CsLiSO3·2H2O (Cm): calculated and measured properties

### Volume
| source | value | notes |
|---|---|---|
| MACE-MPA-0 (machine-learned potential) | 13.75 Å³/atom | calculated |
| r2SCAN meta-GGA | 12.68 Å³/atom | calculated |
| PET-OMat-S+D3(BJ) (machine-learned potential) | 12.51 Å³/atom | calculated |
| the RPA on the volume (on r2SCAN's orbitals) | 12.62 Å³/atom | calculated |
| r2SCAN+rVV10 | 12.32 Å³/atom | calculated |
| DFT (PBE) | 13.27 Å³/atom | calculated |
| measured | 12.84 Å³/atom | diffraction |